Calculated properties

Within MACE-MPA-0 (machine-learned potential), PdNiGeSi [Pmn21] (-2% biaxial strain in the (001) plane) is found to have a cell volume per atom of 14.0 Å^3/atom.

Within HSE06@PBE, GeO6Si2 [C2] (uniaxial strain ∥ [001]: +2.4%) is found to have a calculated E_g (direct) of 6.812 eV.

Within PBEsol, As3PTa2 [Cm] (uniaxial strain ∥ [001]: -2%) is found to have an energy relative to the unstrained structure of 5.780 meV/atom and a uniaxial tensile stress (negative in compression) of -5.429 GPa.

Co9Fe [Amm2] (at a pressure of 1.5 GPa) was studied in PBE, where its cell volume per atom equals 10.9 Å^3/atom.

Al5W [P6322] was studied in PBE, where its elastic constant C33 equals 284.3 GPa and its elastic constant C44 equals 107.2 GPa.

Within revTPSS, AlC2V [P3m1] is found to have a DOS within ~0.2 eV of E_F of 0.264 states/eV per atom.

Within r2SCAN, Al3CdGaO8Zn [R3m] (ε_biax = +1.5% in the (0001) plane, all other strains zero) is found to have an electron effective mass m* of 0.31 m₀.

ZrWTe8 [P422] (+3.6% biaxial strain in the (001) plane) was studied in PET-MAD-S 1.6 (machine-learned potential), where its energy relative to the unstrained structure equals 17.80 meV/atom and its average in-plane normal stress (+ tensile, − compressive) equals 2.087 GPa.

Fe2MnSi [R-3m] (ε_biax = +1.5% in the (11-20) plane, all other strains zero) was studied in PBE (remark: doubtful), where its average nearest-neighbor distance ⟨d_NN⟩ equals 2.423 Å, its minimum first-shell distance around Mn equals 2.431 Å and its distance from manganese to the furthest atom in its first coordination sphere equals 2.462 Å.

AsIn2P [R3m] was studied in PET-OMAD-S (machine-learned potential) (remark: without LO-TO splitting), where its highest Γ-point phonon frequency equals 304 cm^-1.

Ge3SiO8 [Cmmm] (+1.5% biaxial strain in the (001) plane, other dimensions held) was studied in rigid-ion Morse (force field), where its energy relative to the unstrained structure equals 7.402 meV/atom and its average in-plane normal stress (+ tensile, − compressive) equals 8.220 GPa.

Within MACE-MPA-0+D3(BJ) (machine-learned potential), BaHfO6SrTi [Pmmm] is found to have an E − E(P42/mmc ordering) of -2.042 meV/atom.

Within vdW-DF-cx, Cr2KNaSe4 [C2/m] (collinear AFM, moments changing sign from one (001) plane to the next) is found to have a net spin moment of 0.00 μB/atom.

Within PBE, BaO6SrTi2 [P4/mmm] (uniaxial strain ∥ [001]: +0.8%) is found to have a cell parameter a of 3.976 Å, a unit-cell parameter c of 8.027 Å, a theoretical density of 5.454 g/cm^3, an average nearest-neighbor distance ⟨d_NN⟩ of 2.148 Å, a minimum first-shell distance around Ti of 1.963 Å and a distance from titanium to the furthest atom in its first coordination sphere of 2.051 Å.

Within RPBE, B2FeMo [Pmc21] is found to have a net spin moment of 0.42 μB/atom.

A two-dimensional (2D) nanosheet of SeSnTe was studied in RPBE, where its calculated band gap equals 0.00 eV.

Within PBEsol, L10 GaMn is found to have a DOS within ~0.2 eV of E_F of 0.488 states/eV per atom, an average v_F of 5.059 10⁵ m/s, an electron spin polarization in an energy window around E_F of -29.98 % and a max. atomic spin moment m_s of 2.487 μB.

C2GeSi [C2/m] (at a pressure of 6 GPa) was studied in TPSS, where its DOS within ~0.2 eV of E_F equals 0.153 states/eV per atom.

NiSe [P4/nmm] was studied in r2SCAN+rVV10, where its DOS within ~0.2 eV of E_F equals 1.284 states/eV per atom and its average v_F equals 2.938 10⁵ m/s.

Within PBEsol, AgGaOSe [R3m] is found to have a calculated band gap of 0.00 eV.

Within vdW-DF-cx, Rh2O3(II)-type In2O3 (under biaxial strain of -0.5% in the (100) plane) is found to have a calculated band gap of 0.66 eV. Measurements on unstrained In2O3 (cubic bixbyite, Ia-3) find a band gap of 2.9 eV.

CdHgS4Zn2 [P3m1] (under biaxial strain of +2.4% in the (0001) plane) was studied in GW (G₀W₀@PBE), where its calculated E_g (direct) equals 1.422 eV.

Nb2O10TaV [P-4] was studied in PBE (remark: doubtful), where its electron effective mass m* equals 0.95 m₀.

Within PBE, β-N4Si3 (uniaxial strain ∥ [1-100]: +2%) is found to have a unit-cell parameter c of 2.919 Å, a theoretical density of 3.104 g/cm^3, an average nearest-neighbor distance ⟨d_NN⟩ of 1.749 Å, a minimum first-shell distance around Si of 1.747 Å, a distance from silicon to the furthest atom in its first coordination sphere of 1.762 Å and a mean transverse strain ε_trans of -0.522 %. As measured, unstrained N4Si3 (β, P63/m) has a = 7.618, c = 2.915 Å and a density of 3170 kg/m³.

Within revTPSS, AlAs2Ga [Pmn21] (remark: doubtful: it includes the strain energy of another functional's geometry) is found to have an E − E(Cm ordering) of -0.139 meV/atom.

Within r2SCAN, GeIn2MgO6 [P-6m2] is found to have an electron effective mass m* of 0.20 m₀.

Within PBE, Li2S [Fm-3m] (on the lattice of Li2Se) is found to have a lowest q = 0 optical phonon frequency ν_opt (minus sign if imaginary) of 229.4 cm^-1, an orientationally averaged electronic relative permittivity ε_r,∞ of 3.799, a directionally averaged long-wavelength refractive index of 1.949 and a refractive index difference n_e − n_o of 0.000.

Within PBE, PtSiZr [F-43m] is found to have a cell volume per atom of 19.2 Å^3/atom. Measurements on PtSiZr (Pnma) find a volume of 16.17 Å³/atom (295 K, diffraction).

Within MS2, a two-dimensional (2D) nanosheet of S2V (lattice parameters set to WS2 values) is found to have an electron affinity χ of 5.84 eV.

Within PBEsol, HfN2Zr [P4/mmm] (at a pressure of 6 GPa) is found to have a DOS within ~0.2 eV of E_F of 0.300 states/eV per atom and an average v_F of 10.32 10⁵ m/s.

Within GFN1-xTB (tight binding), AlGaIn6N8 [P3m1] is found to have a G_H of 32.97 GPa, an E_VRH of 87.20 GPa, an elastic constant C11 of 130.0 GPa, an elastic constant C12 of 60.41 GPa, an elastic constant C13 of 52.56 GPa and an elastic constant C33 of 145.2 GPa.

Within GW (G₀W₀@PBEsol), BaBrI [F-43m] (at a pressure of 4 GPa) is found to have a calculated band gap of 5.75 eV. As measured, BaBrI (Pnma) at ambient pressure has a band gap of 5.58 eV (measured exciton peak).